Crystal, Space group, System, lab value, Method, Volume [Å³/atom]
HfTiV2Ge2, Cmmm, -, -, PET-OMAD-S (machine-learned potential), 15.4
Mo7Ru, "Im-3m, No. 229", -, -, r²SCAN, 15.5
Rb3MnO4, "I-42m, No. 121", pressure: 2 GPa, -, GGA-PBEsol, 19.3
La2NBi, "P4/nmm, No. 129", -, -, SevenNet-0 (machine-learned potential), 28.1
LiSe2, Pa-3, -, -, WC, 20.9
Ta2Mo3, "I4/mmm, No. 139", -, -, EAM (force field), 16.5
fcc Ar, "Fm-3m, No. 225", -, -, DFT-LDA, 30.0
Rh8Cu, "I4/mmm, No. 139", pressure: 12 GPa, -, GGA-PBEsol, 12.9
Sc2S2Te, "Immm, No. 71", -, -, TM, 24.6
Sr8TiRuO12, "R-3, No. 148", -, -, r²SCAN, 14.9
CS14, "R-3m, No. 166", -, volume = 25.30 Å³/atom (diffraction), SevenNet-0+D3(BJ) (machine-learned potential), 25.3
PdAu2F5, "C2/m, No. 12", -, -, r²SCAN+D3(BJ), 15.2